SnCu<sub>2</sub>Au in Pmmn, #59, under +1.12% shear between [001] and [010] by PET-OMAD-S (machine-learned potential) → energy relative to the unstrained cell 0.217 meV/atom, shear stress 0.382 GPa
B<sub>3</sub>Al<sub>2</sub>Sb<sub>5</sub> in C2, #5 by MACE-MPA-0 (machine-learned potential) → volume 22.4 Å³ per atom
hcp La in P63/mmc by PBEsol → density of states within about 0.2 eV of the Fermi level 1.824 states/eV per atom, mean Fermi velocity 3.588 10⁵ m/s
YGaN2 in P4/mmm by PBEsol (remark: doubtful) → density of states within about 0.2 eV of the Fermi level 0.144 states/eV per atom
Ni<sub>2</sub>ZrHfSi<sub>4</sub> in Pm, #6, biaxial ε<sub>∥</sub> = -0.75%, (001) plane by PET-OMat-S (machine-learned potential) → volume 14.3 Å³ per atom
AlGaInP<sub>3</sub> in P3m1, #156, under uniaxial strain of -1.5% in the [1-100] direction by PBE → lattice constant a 3.958 Å, lattice constant c 9.834 Å, density 3.751 g/cm³, mean distance to the nearest neighbour 2.403 Å, shortest distance from P to its first shell of neighbours 2.373 Å, longest distance from P to its first shell of neighbours 2.575 Å
ZnSnSb2 in I-42d, -0.8% uniaxial strain along [001] by PET-MAD-S 1.6 (machine-learned potential) → lowest optical phonon at the zone centre (negative if imaginary) 56.30 cm⁻¹
ordered TiGe<sub>0.5</sub>Si<sub>1.5</sub> in C2, #5 by PBE → density of states within about 0.2 eV of the Fermi level 0.377 states/eV per atom
LaH3 in Fm-3m, -1% uniaxial strain along [110] by revPBE → lowest optical phonon at the zone centre (negative if imaginary) 253.3 cm⁻¹
NbScPb<sub>2</sub>O<sub>6</sub> in Amm2, #38 by MACE-MPA-0 (machine-learned potential) → volume 14.5 Å³ per atom
NbTaHfN<sub>3</sub> in I4mm, #107 by PET-OMat-S (machine-learned potential) → lowest optical phonon at the zone centre (negative if imaginary) 65.37 cm⁻¹
Sc<sub>3</sub>BTl in Pm-3m, #221 by PBE → volume 20.7 Å³ per atom [observed: volume = 18.47 Å³/atom (diffraction)]
beta-GaSe in P6<sub>3</sub>/mmc, #194, external pressure of 1.5 GPa by HSE06@PBE → computed band gap 1.51 eV [observed: GaSe (P63/mmc) at ambient pressure: band gap = 2.01 eV (295 K, photoluminescence peak)]
GaSc<sub>6</sub>N<sub>7</sub> in Immm, #71, biaxial ε<sub>∥</sub> = -1%, (001) plane by PBEsol → longest distance from Ga to its first shell of neighbours 2.211 Å, strain normal to the (001) plane 0.505 %
Ge<sub>5</sub>Si in Imm2, #44, biaxial ε<sub>∥</sub> = -0.5%, (001) plane by optB88-vdW → volume 23.4 Å³ per atom
ScGa<sub>3</sub>O<sub>6</sub> in R-3, #148, R-3 ordered phase, 50% dissimilar pairs by r2SCAN → formation energy -2.48 eV per atom
ZrSi in P63/mmc, -1.6% biaxial strain in the (0001) plane by LDA → volume 19.3 Å³ per atom [observed: unstrained ZrSi (Cmcm): volume = 17.49 Å³/atom (diffraction)]
Co<sub>4</sub>Fe<sub>4</sub>CN in P4/mmm, #123 by PBE → density of states at the Fermi level 1.135 states/eV per atom, spin polarisation near the Fermi level -24.27 %, largest spin moment on one atom 1.933 μB
Fe2MnAlO6 in P4/mmm, at 8 GPa by PBE → volume 9.6 Å³ per atom
ScI<sub>2</sub> in Fm-3m, #225 by PBE → volume 33.5 Å³ per atom
Sn<sub>2</sub>ZrHfSe<sub>8</sub>, two-dimensional (2D) nanosheet, uniaxial strain of +2.4% in the sheet plane, transverse to the shortest primitive vector by PBEsol → lowest optical phonon at the zone centre (negative if imaginary) 20.29 cm⁻¹
ordered Si<sub>0.5</sub>Ge<sub>0.125</sub>Sn<sub>0.375</sub> in P2, #3, under +1.5% shear between [001] and [010] by PBEsol → mean distance to the nearest neighbour 2.477 Å, shortest distance from Si to its first shell of neighbours 2.403 Å, longest distance from Si to its first shell of neighbours 2.598 Å
ZnCd<sub>3</sub>Te<sub>2</sub>Se<sub>2</sub> in Amm2, #38, under uniaxial strain of -2.4% in the [001] direction by r2SCAN → mean electron effective mass 0.10 electron masses
theta-TaN in P-6m2, #187 by PET-OMAD-S (machine-learned potential) → volume 10.6 Å³ per atom [observed: volume = 10.78 Å³/atom (diffraction)]